Calculated properties

Calculations on a neutral vacancy on the Pt sublattice (site 2 of 4) in Ti$_{2}$Pt$_{9}$In (P4/mmm, no. 123) (24 atoms per supercell) with DFT-HSE06 yield an electronic density of states near the Fermi level (within about 0.4 eV) of 0.297 states/eV per atom.
With DFT-r2SCAN, we obtain for La$_{2}$Ni$_{3}$RhGe$_{4}$ (C222, no. 21) an electronic density of states near the Fermi level (within about 0.4 eV) of 0.588 states/eV per atom.
With rev-vdW-DF2, we obtain for ordered GeTe$_{0.5}$Se$_{0.5}$ (P4/mmm, no. 123) a Voigt–Reuss–Hill shear modulus of 43.61 GPa, an E$_{Hill}$ of 103.2 GPa and an isotropic Poisson ratio (VRH) of 0.183.
Calculations on Cr at the Mg position in MgAl$_{2}$O$_{4}$ (magnesium aluminum oxide) (I4$_{1}$/amd, no. 141) (substitution level 1/4) with DFT-HSE06 yield a theoretical energy gap between occupied and unoccupied states of 2.978 eV, a M$_{tot}$ per cell of 4 Bohr magnetons and a highest spin moment of any atom of 3.605 Bohr magnetons.
With DFT-PBEsol, we obtain for MgMo$_{2}$Ni$_{2}$Rh (I4mm, no. 107) (remark: doubtful) a MgMo$_{2}$Rh$_{3}$–MgMo$_{2}$Ni$_{3}$ mixing energy (P4/mmm endmembers as reference) of 5.043 meV/atom.
Calculations on a neutral vacancy on the Zn sublattice (site 1 of 3) in Sr$_{4}$PdZn$_{3}$ (Pmm2, no. 25) (32-atom cell, chemical potentials of the pure elements) with vdW-DF-C09 (remark: doubtful: it includes the strain energy of another functional's geometry) yield a formation energy of 0.9 eV.
With PET-MAD-S 1.6 (machine-learned potential), we obtain for Ag4Al5 (P-1) a min. optical phonon freq. at Γ (imag. as negative) of 67.89 cm-1.
Calculations on CsClF$_{2}$ (C2/m, no. 12) with DFT-r2SCAN yield a conduction-band effective mass of 1.58 m₀.
Calculations on Nb$_{2}$V$_{3}$Fe (R$\bar{3}$m, no. 166) with DFT-r2SCAN yield a lattice parameter along the a axis of 5.024 Å and a cell length c of 11.92 Å.
Calculations on the (110) facet of Pd$_{4}$AuSn (C2/m, no. 12) (d$_{slab}$ = 14.2 Å) with DFT-PBEsol yield a WF of 4.8 eV.
With DFT-r2SCAN, we obtain for a neutral Ta antisite on the Zr site in a sheet of Zr$_{2}$TaSe$_{6}$ (36-atom cell, chemical potentials of the pure elements) a formation energy of 2.0 eV.
With r2SCAN+SOC, we obtain for a neutral vacancy on the N sublattice (site 2 of 4) in ZrTi$_{5}$N$_{6}$ (P4/mmm, no. 123) (48-atom cell, chemical potentials of the pure elements) (remark: doubtful: it includes the strain energy of another functional's geometry) a formation energy of 3.3 eV.
Calculations on the (100) facet of CoCrAs$_{2}$ (Pmn2$_{1}$, no. 31) (d$_{slab}$ = 10.4 Å) with DFT-r2SCAN (remark: doubtful: it includes the strain energy of another functional's geometry) yield an E$_{surf}$ of 1.4 J/m^2.
With DFT-PBEsol, we obtain for AlB2-type terbium diboride a cell volume per atom of 11 Å3/atom. Experiment gives it a volume of 12.20 Å³/atom (diffraction).
Calculations on a neutral vacancy on the Ni sublattice (site 1 of 2) in Ni$_{3}$Ag$_{3}$Sn$_{2}$ (Pmm2, no. 25) (32 atoms per supercell) with HISS yield an electronic density of states near the Fermi level (within about 0.4 eV) of 0.353 states/eV per atom.
With DFT-r2SCAN, we obtain for the (100) facet of ScFeSi (P4/nmm, no. 129) (d$_{slab}$ = 9.7 Å) (remark: doubtful) an E$_{surf}$ of 1.8 J/m^2.
With DFT (LDA), we obtain for Hg at the Cu position (site 1 of 2) in Cu$_{3}$PS$_{4}$ (copper thiophosphate) (Pmn2$_{1}$, no. 31) (substitution level 1/12) (remark: doubtful: it includes the strain energy of another functional's geometry) a substitution energy E$_{sub}$ of 1.9 eV.
With DFT-PBEsol, we obtain for a (110) film of Ti2WRh (about 9 Å thick, with Zr for the outermost Ti) a mean NN distance of 2.634 Å, a z$_{max}$ − z$_{min}$ of the atomic positions of 7.015 Å and a distance from a substituted site to the nearest host atom in the film of 2.700 Å.
Calculations on Ag$_{4}$Hg$_{2}$Sn$_{2}$SeS$_{7}$ (P1, no. 1) with MS-PBEl (remark: doubtful: it includes the strain energy of another functional's geometry) yield an Ag$_{2}$HgSnSe$_{4}$–Ag$_{2}$HgSnS$_{4}$ mixing energy (Pmn21 endmembers as reference) of -0.437 meV/atom.
With DFT-r2SCAN, we obtain for the (110) facet of ScHfZnIn (P4mm, no. 99) (d$_{slab}$ = 4.5 Å) an electronic density of states near the Fermi level (within about 0.2 eV) of 1.457 states/eV per atom.
With HSE12s+SOC, we obtain for the (100) facet of Ca$_{2}$Pd$_{2}$Ag (Immm, no. 71) (d$_{slab}$ = 8.9 Å) an electronic density of states near the Fermi level (within about 0.2 eV) of 0.271 states/eV per atom.
Calculations on Cu$_{2}$ZnGeTe$_{4}$ (I$\bar{4}$, no. 82) with DFT-r2SCAN yield a lattice parameter along the a axis of 6.023 Å and a cell length c of 11.99 Å.
Calculations on the (100) facet of MgZrRh (P4/nmm, no. 129) (d$_{slab}$ = 16.2 Å) with DFT-HSE06 yield an electronic density of states near the Fermi level (within about 0.2 eV) of 0.447 states/eV per atom.
Calculations on Ti at the Si position in ilmenite-type magnesium metasilicate (substitution level 1/14) with DFT-PBEsol yield a theoretical largest E$_{g}$ near the Fermi energy of 3.853 eV and a theoretical energy gap between occupied and unoccupied states of 3.853 eV. As measured, undoped MgSiO3 (enstatite, Pbca) has a band gap of 8.8 eV (300 K, normal-incidence specular reflectance).
Calculations on IrCo$_{3}$Si$_{2}$ (Pmc2$_{1}$, no. 26) with DFT (LDA) yield an electronic density of states near the Fermi level (within about 0.4 eV) of 0.979 states/eV per atom, a spin polarization near the Fermi level of -10.26 % and a highest spin moment of any atom of 0.536 Bohr magnetons.
With DFT (LDA), we obtain for the (110) facet of NbAu$_{4}$Ag (P4/mmm, no. 123) (d$_{slab}$ = 4.1 Å) (remark: doubtful: it includes the strain energy of another functional's geometry) an E$_{surf}$ of 1.8 J/m^2.
With DFT-PBEsol, we obtain for ZrMo2O8 (C2/c) a median energy of optical transitions of 6.294 eV.
With PBEsol+DMFT, we obtain for C substituting for B (site 2 of 2) in Co5NiB2 (Pmn21) (1 in 8) a largest screened d-shell local moment in the paramagnetic phase of 0.517 Bohr magnetons and a largest instantaneous d-shell magnetic moment of 1.511 Bohr magnetons.
With DFT-r2SCAN, we obtain for a neutral vacancy on the P sublattice (site 1 of 2) in KNaMg$_{2}$P$_{2}$ (P4mm, no. 99) (24 atoms per supercell) (remark: doubtful) a M$_{tot}$ per cell of 1 Bohr magnetons.
Calculations on Ca6AuZn5 (C2/m) with DFT-HSE06 yield an electronic density of states near the Fermi level (within about 0.4 eV) of 0.543 states/eV per atom.
With DFT-HSE06, we obtain for In$_{2}$Ga$_{2}$Al$_{3}$Sb$_{7}$ (Imm2, no. 44) a theoretical largest E$_{g}$ near the Fermi energy of 1.141 eV and a theoretical energy gap between occupied and unoccupied states of 1.141 eV.
With PET-OMAD-S (machine-learned potential), we obtain for the (110) facet of Y$_{2}$ScZn (P4mm, no. 99) (d$_{slab}$ = 12.1 Å) an E$_{surf}$ of 0.9 J/m^2.